| Compound | Space group | Case | Functional | Remark | Result | measured |
|---|---|---|---|---|---|---|
| PtBr2 | C2/m | - | HSE06 | - | computed min. direct gap 2.54 eV | - |
| PdS6Br2 | P-1 | - | HSE06 with spin-orbit coupling | - | difference between the direct and fundamental band gaps (HSE06+SOC) 0.00 eV; HSE06 band gap reduction due to spin-orbit coupling 0.00 eV | - |
| KYS2 | R-3m | - | GGA-PBE | - | volume per atom 26.2 Å^3/atom | volume = 25.54 Å³/atom (293 K, diffraction) |
| MnNi2Cd | Fm-3m | - | r²SCAN | - | theoretical density 8.74 g/cm3; energy above the convex hull of competing phases 111 meV/atom; atomization energy per atom 3.47 eV/atom; total DOS at the Fermi energy 0.26 per eV per atom | - |
| Ca2Zr5O12 | P1 | - | GGA-PBE | - | heat of formation -3.35 eV/atom | - |
| InHfTaO6 | P-1 | - | a learned potential, on a structure that the potential relaxed and DFT didn't | - | MLIP-relaxed volume (no DFT relaxation) 11.36 Å^3/atom; MLIP formation energy (MLIP-relaxed structure, no DFT relaxation) -3.029 eV/atom; energy relative to competing phases from a machine-learning potential, on a geometry optimized with the potential but not with DFT 49 meV/atom | - |
| lithium disilicate | P-4 | - | r²SCAN | - | bulk elastic modulus 56 GPa | - |
| Mn2Fe6O11 | P1 | - | r²SCAN | the magnetic order is undecided | maximum local moment m_max 3.72 Bohr magnetons; J_s 0.02 T; spin polarization ratio at the Fermi energy (absolute value) 4 %; ferromagnetic stabilization energy relative to the lowest competing magnetic order -170 meV per magnetic atom | - |
| infinite-layer SrCuO2 | - | - | HSE06+D3 | - | maximum local moment m_max 0.64 Bohr magnetons; J_s 0.00 T | - |
| GaSbO3 | R-3 | - | r2SCAN+rVV10 | - | heat of formation -1.77 eV/atom | - |
| LaPt | Cmcm | without spin polarization | r²SCAN | - | heat of formation -1.27 eV/atom | LaPt (Cmcm): formation enthalpy = -199 kJ/mol (298 K, high temperature calorimetry) |
| MgV2Rh5Pd4 | Pmm2 | - | r²SCAN | - | total magnetic moment per atom 0.00 μB/atom | - |